Q: What does GAM give for double perovskite Cs2AgTlCl6?
A: The average volume per atom is 32.1 Å3/atom.

Task: estimate the hybrid DFT (HSE06) result for RhCdAuZn3 in #139.
Answer: theoretical energy band gap 0.00 eV

Task: estimate the WC result for AgGaS2 in C2/m.
Answer: average volume per atom 20.2 Å3/atom
In the lab, AgGaS2 (I-42d) shows a volume of 21.30 Å³/atom (diffraction).

Task: estimate the MACE-MPA-0 (machine-learned potential) result for AgCuZn4 in #123 (remark: doubtful: the cell is unstable against strain in DFT).
Answer: c11 46.78 GPa, c12 73.55 GPa, c13 61.54 GPa, c33 86.26 GPa and c44 31.44 GPa

Q: What does SevenNet-l3i5 (machine-learned potential) give for ZnB2O4 (zinc metaborate) in #66?
A: The heat of formation is -1.89 eV per atom.

Task: estimate the DFT (r2SCAN) result for zinc-blende cadmium sulfide in #216 ([001] axis strained uniaxially by -0.5%).
Answer: energy relative to the unstrained structure 0.085 meV/atom and stress along the uniaxial loading direction (positive for tension) -0.127 GPa

Task: estimate the DFT-LDA result for Ge4SSeTe2 in #6 (remark: doubtful: it includes the strain energy of another functional's geometry).
Answer: heat of formation -0.12 eV per atom

Q: What does HSEsol give for YCo3B2 in #191?
A: The electronic DOS in a window of about ±0.2 eV centered on the Fermi energy is 0.301 states/eV per atom.

Q: What does DFT-LDA give for TaPd2Al in #65?
A: The theoretical energy band gap is 0.00 eV.

Q: What does SevenNet-l3i5 (machine-learned potential) give for Nb2MoO8 in #1 (+0.8% (001) biaxial strain)?
A: The average volume per atom is 14.9 Å3/atom.

Task: estimate the DFT (PBEsol) result for TlSbTeO6 in P312 (+2% biaxial strain in the (0001) plane).
Answer: frequency of the lowest Γ-point optical mode (negative values denote imaginary frequencies) 45.80 cm⁻¹, mean high-frequency relative permittivity 4.129, mean long-wavelength refractive index 2.032 and linear birefringence (e-ray index minus o-ray index) -0.081

Q: What does DFT (r2SCAN) give for ScAuAg in #107 ([110] axis strained uniaxially by -1%)?
A: The frequency of the lowest Γ-point optical mode (negative values denote imaginary frequencies) is 107.8 cm⁻¹.

Q: What does PBEsol+D3(BJ) give for CsCdP in #194?
A: The direction-averaged hole mass m_h (harmonic mean) is 0.108 m₀, the G_Hill is 22.62 GPa, the VRH Young's modulus is 56.14 GPa, the c11 is 91.47 GPa and the c12 is 35.40 GPa.

Q: What does r2SCAN+D3(BJ) give for HfZrSe2Te2 in #8 (+3% (100) biaxial strain)?
A: The average volume per atom is 29.4 Å3/atom.

Q: What does PET-OMat-S (machine-learned potential) give for Sc2In2AlN5 in #160?
A: The average volume per atom is 11.5 Å3/atom.

Q: What does PET-OMAD-S (machine-learned potential) give for TaNb3Au2 in #38 (remark: without LO-TO splitting)?
A: The maximum zone-center phonon frequency (no LO-TO splitting) is 218 cm⁻¹.

Task: estimate the DFT (PBEsol) result for Sr2In2Al2Te5Se3 in #1.
Answer: conduction-band effective mass 0.22 m₀

Task: estimate the DFT (PBEsol) result for Pt2PdGe in Fmmm (on the lattice of Pt2NiGe).
Answer: avg. NN distance r_NN 2.500 Å and average distance from the Pd site to its 2 nearest neighbors 2.444 Å

Task: estimate the DFT (r2SCAN) result for CuGa2PSe2 in #119.
Answer: theoretical density 5.099 g/cc, avg. NN distance r_NN 2.379 Å, lattice constant a 3.897 Å, c-axis length 16.81 Å and average distance from the Ga site to its 4 nearest neighbors 2.403 Å

Task: estimate the DFT (PBEsol) result for VFeF6 in #148 (+2% biaxial (0001) strain at constant perpendicular cell length).
Answer: magnetic moment 0.38 μB/atom

Task: estimate the WC result for MoCu in #59.
Answer: electronic DOS in a window of about ±0.2 eV centered on the Fermi energy 0.633 states/eV per atom and average Fermi velocity 4.065 10⁵ m/s

Q: What does HISS give for NbPt in #123?
A: The Debye temperature from elastic constants is 410.3 K.

Task: estimate the DFT (PBEsol) result for La2PdCu in #123.
Answer: average volume per atom 23.3 Å3/atom

Q: What does hybrid DFT (HSE06) give for Zn3Sn in R-3m?
A: The theoretical energy band gap is 0.00 eV.